Formula	Symmetry	Functional	Volume [Å³ per atom]	measured
lithium iodate (LiIO3)	Pna2_1	r2SCAN	14.2	volume = 14.56 Å³/atom (diffraction)